DFT results

F₂OPd₂ in C2/c, #15
functional: DFT-r2SCAN
volume: 14.4 Å³/atom

ordered Cd₀.₆₂₅Zn₀.₃₇₅Se₀.₅S₀.₅ in P4̄, #81
functional: DFT-r2SCAN
volume: 24.7 Å³/atom

KAgAu2Zn2 in Cmmm
functional: DFT-r2SCAN
volume: 20.6 Å³/atom

Ge₃Ni₂Sc in I4/mmm, #139
functional: DFT-r2SCAN
volume: 15.5 Å³/atom

B₃Ni₆Ti in P6₃mc, #186
functional: DFT-r2SCAN
volume: 9.5 Å³/atom

AgCa₂Mg in Fm3̄m, #225
functional: DFT-r2SCAN
volume: 27.9 Å³/atom

RbSe₃Ta in Cmc2₁, #36
functional: r2SCAN+rVV10
volume: 28.4 Å³/atom

sodium carbide (Na₂C₂) in Pnma, #62
functional: DFT-r2SCAN
volume: 16.3 Å³/atom
measured: Na2C2 (I41/acd): volume = 18.29 Å³/atom (diffraction)